sodium oxide in #225 / HSE06 hybrid DFT / volume per atom: 14.0 Å³/atom [experimental value: volume = 14.25 Å³/atom (diffraction)]
UAl3 in Pm-3m / PET-OMATPES (a learned potential that was trained on r2SCAN), at its own relaxed structure and not DFT's / enthalpy of formation: -0.25 eV per atom [experimental value: formation enthalpy = -105 kJ/mol (give or take 0.024, at 293 K, by solution calorimetry)]